DFT results

[SevenNet-0 (machine-learned potential)] NbRuMo4 intermetallic (Cmmm, No. 65): V/N = 15.9 Å^3/atom
[HSE06] ruthenium silver fluoride RuAgF6 (P-31c, No. 163), at 5 GPa: V/N = 13.4 Å^3/atom
[r2SCAN] Co5Ge (P-3m1), at 2.5 GPa: V/N = 11.2 Å^3/atom
[PET-OMat-S (machine-learned potential)] gadolinium platinum germanide GdPt3Ge (P4mm, No. 99): V/N = 19.0 Å^3/atom
[PBEsol] Li4Sr4Bi3Sb (I4mm), +1.5% uniaxial strain along [100]: V/N = 28.3 Å^3/atom
[PBEsol] NbMoPt6 intermetallic (P4/mmm, No. 123): V/N = 15.3 Å^3/atom
[r2SCAN] cobalt carbide Co2C (Pnnm, No. 58), -2.25% uniaxial strain parallel to [100]: V/N = 8.9 Å^3/atom [expt.: unstrained Co2C (Pnnm): volume = 9.38 Å³/atom (diffraction)]
[r2SCAN] GdAu2Li intermetallic (Fm-3m, No. 225): V/N = 20.5 Å^3/atom